orthorhombic Na2LiTe3 in Cmcm by DFT (PBEsol) -> lattice constant a 14.08 Å, lattice constant b 8.161 Å, lattice constant c 6.104 Å, density 4.127 g/cm³, mean distance to the nearest neighbour 3.046 Å
hexagonal FeCo2 in P-6m2 by DFT (PBEsol) -> lattice constant a 2.443 Å, lattice constant c 12.02 Å, density 9.291 g/cm³, mean distance to the nearest neighbour 2.439 Å, shortest distance from Co to its first shell of neighbours 2.435 Å, longest distance from Co to its first shell of neighbours 2.468 Å
tetragonal TmFe4P2 in P42/mnm by DFT (PBE) -> lattice constant a 6.981 Å, lattice constant c 3.593 Å
trigonal Al5InN6 in P31m, (0001) plane strained biaxially by -1.5% by DFT (PBE) -> lattice constant a 5.459 Å, lattice constant c 5.189 Å, density 4.139 g/cm³, mean distance to the nearest neighbour 1.908 Å, shortest distance from Al to its first shell of neighbours 1.862 Å, longest distance from Al to its first shell of neighbours 1.923 Å
InGaSc2N4 in R3m, +3% biaxial strain in the (0001) plane by DFT (PBE) -> lattice constant a 3.539 Å, lattice constant c 32.89 Å, density 4.614 g/cm³, mean distance to the nearest neighbour 2.083 Å, shortest distance from Ga to its first shell of neighbours 1.951 Å, longest distance from Ga to its first shell of neighbours 2.123 Å
orthorhombic SiC (carborundum) in Imm2, (001) plane strained biaxially by -1.5% by DFT (PBE) -> lattice constant a 3.063 Å, lattice constant b 15.11 Å, lattice constant c 4.653 Å, density 3.092 g/cm³, mean distance to the nearest neighbour 1.765 Å, shortest distance from C to its first shell of neighbours 1.615 Å; vs measured: unstrained SiC (hexagonal, P63mc): density 3211 kg/m³ (298 K)
rhombohedral HfTa2Nb2C5 in R-3m by DFT (PBE) -> lattice constant a 3.191 Å, lattice constant c 39.04 Å, density 11.38 g/cm³, mean distance to the nearest neighbour 2.244 Å, shortest distance from Hf to its first shell of neighbours 2.292 Å, longest distance from Hf to its first shell of neighbours 2.292 Å
PtSn4 in Ccce, -1.2% biaxial strain in the (001) plane by r2SCAN meta-GGA -> lattice constant a 6.392 Å, lattice constant b 11.39 Å, lattice constant c 6.491 Å, density 9.418 g/cm³, mean distance to the nearest neighbour 2.790 Å, shortest distance from Sn to its first shell of neighbours 2.790 Å; vs measured: PtSn4 (Ccce): a = 6.404, b = 11.309, c = 6.365 Å (single crystal, 100 K, single-crystal X-ray diffraction, on the paper's own axes)